Q: What does PBE give for ordered Ga1.5In0.5O3 (R3, #146)?
A: The mean atomic volume is 10.8 Å³ per atom.

Task: estimate the PBE result for InCo2Ba2 (C2, #5).
Answer: mean atomic volume 26.8 Å³ per atom

Task: estimate the PBE result for Ti2ZrPb3O9 (Pmm2, #25).
Answer: mean atomic volume 14.4 Å³ per atom

Task: estimate the r²SCAN+D3(BJ) result for YI (yttrium monoiodide) (P-3m1, #164).
Answer: mean atomic volume 35.5 Å³ per atom

Q: What does LDA give for Zn2GeO3 (P3m1)?
A: The mean atomic volume is 12.6 Å³ per atom.

Task: estimate the PBE result for SnPb (P2/c, #13).
Answer: mean atomic volume 30.8 Å³ per atom

Q: What does PBE+D3(BJ) give for WMoS2Te2 (P3m1) (+0.75% biaxial strain in the (0001) plane)?
A: The mean atomic volume is 20.9 Å³ per atom.

Q: What does LAK give for PbKCl3 (Pm-3m, #221)?
A: The mean atomic volume is 36.9 Å³ per atom.

Q: What does PBE+D3(BJ) give for ZrBr (R-3m) (+0.8% biaxial strain in the (0001) plane)?
A: The mean atomic volume is 24.9 Å³ per atom.
Measurements on unstrained ZrBr (R-3m) find a volume of 24.86 Å³/atom (diffraction).

Task: estimate the PBEsol result for Cu4MgS5 (I-4, #82).
Answer: mean atomic volume 17.9 Å³ per atom

Task: estimate the revPBE result for zinc blende tantalum(IV) carbide.
Answer: mean atomic volume 14.2 Å³ per atom
Experiment gives TaC (Fm-3m) a volume of 11.04 Å³/atom (diffraction).

Task: estimate the r2SCAN result for In3CuAs2Se2 (P-4m2, #115).
Answer: mean atomic volume 26.5 Å³ per atom